Calculated properties

Compound & Symmetry & Case & measured & Functional & Remark & Highest-frequency Γ mode without LO–TO splitting [cm^-1] \\
\hline
WMoSe$_{4}$ & - & sheet & - & DFT-PBEsol & without LO-TO splitting & 343 \\
HgSn2 & Fm-3m & - & - & DFT-PBEsol & without LO-TO splitting & 92 \\
cubic perovskite GeTiO$_{3}$ & - & - & - & DFT-PBEsol & without LO-TO splitting & 579 \\
GaB$_{3}$P$_{4}$ & P$\bar{4}$3m & - & - & PET-OMAD-S (machine-learned potential) & without LO-TO splitting & 701 \\
CuAu-ordered Ga$_{2}$PAs & - & (001) plane strained biaxially by +0.5% & - & DFT-PBE & without LO-TO splitting & 329 \\
SiGe$_{7}$ & P$\bar{4}$3m & - & - & DFT-PBEsol & without LO-TO splitting & 379 \\
Y2CdSe4 & P3m1 & at 1 GPa & - & DFT-PBEsol & without LO-TO splitting & 320 \\
MgS & P6$_{3}$mc & - & MgS (Fm-3m): highest zone-centre phonon = 240 cm⁻¹ (infrared spectroscopy) & DFT-PBEsol & without LO-TO splitting & 393 \\
SiSn & P6$_{3}$mc & - & - & DFT-PBE & without LO-TO splitting & 336 \\
Ti$_{2}$N$_{2}$O & Cmc2$_{1}$ & - & - & SevenNet-0+D3(BJ) (machine-learned potential) & without LO-TO splitting & 739 \\
6R-PbI$_{2}$ & - & - & PbI2 (P-3m1): highest zone-centre phonon = 93.97 cm⁻¹ (film, Raman spectroscopy) & DFT (LDA) & without LO-TO splitting & 117 \\
AlGaNAs & P$\bar{6}$m2 & - & - & vdW-DF-cx & without LO-TO splitting & 460 \\
FeNi$_{3}$GaAl$_{3}$ & P4mm & - & - & PET-OMat-S (machine-learned potential) & without LO-TO splitting & 358 \\
IrNiCu & P3m1 & - & - & PET-OMat-S (machine-learned potential) & without LO-TO splitting & 256 \\
ZrTiC$_{2}$ & Pmmn & - & - & PET-OMAD-S (machine-learned potential) & doubtful: it relaxed to a cell whose proportions differ from the given one's by over 8%; without LO-TO splitting & 799 \\
HfTiS$_{4}$ & P$\bar{3}$m1 & ε = +2.4% along [0001], all other strain components zero & - & optB88-vdW & without LO-TO splitting & 349 \\
GaZn & P4/mmm & lattice parameters set to AgZn values & - & PET-MAD-S 1.6 (machine-learned potential) & without LO-TO splitting & 144 \\
SrBr$_{2}$ & P4$_{2}$/mnm & - & - & PET-OMAD-S (machine-learned potential) & without LO-TO splitting & 143 \\
Ga$_{2}$SbAs & P3m1 & - & - & DFT-PBE & without LO-TO splitting & 242 \\
cubic Li$_{3}$Bi & - & - & - & DFT-PBEsol & without LO-TO splitting & 323 \\
Hf$_{3}$SnC$_{2}$ & P$\bar{3}$m1 & - & - & PET-OMat-S (machine-learned potential) & without LO-TO splitting & 1108 \\
WO$_{3}$ & Pm$\bar{3}$m & (001) plane strained biaxially by +0.5% & - & DFT-PBEsol & without LO-TO splitting & 561 \\
ZrTaTi$_{2}$Si$_{4}$ & Pmmm & - & - & PET-OMAD-S (machine-learned potential) & without LO-TO splitting & 392 \\
In$_{2}$GaN$_{3}$ & Imm2 & - & - & DFT-PBEsol & without LO-TO splitting & 615 \\
Cd$_{2}$STe & P3m1 & (0001) plane strained biaxially by +2% & - & Stillinger-Weber (force field) & without LO-TO splitting & 338 \\
GaAlSb$_{2}$ & Pmn2$_{1}$ & - & - & SevenNet-l3i5 (machine-learned potential) & without LO-TO splitting & 277 \\
zinc-blende AlN & - & (111) plane strained biaxially by +1% & AlN (F-43m): highest zone-centre phonon = 646 cm⁻¹ (film, infrared spectroscopic ellipsometry) & PBE+D3(BJ)-ATM & without LO-TO splitting & 644 \\
TiSi & P4/nmm & - & - & DFT (LDA) & without LO-TO splitting & 306 \\
Cs$_{2}$FI & R$\bar{3}$m & - & - & PET-MAD-S 1.6 (machine-learned potential) & without LO-TO splitting & 142 \\
InAlP$_{2}$ & P$\bar{4}$m2 & +2.4% uniaxial strain parallel to [001] & - & DFT-PBEsol & without LO-TO splitting & 407 \\
Ge$_{4}$SSe$_{3}$ & Pmmm & - & - & PET-OMAD-S (machine-learned potential) & without LO-TO splitting & 181 \\
Ge$_{2}$ZrTiO$_{6}$ & P4mm & - & - & DFT (LDA) & without LO-TO splitting & 884 \\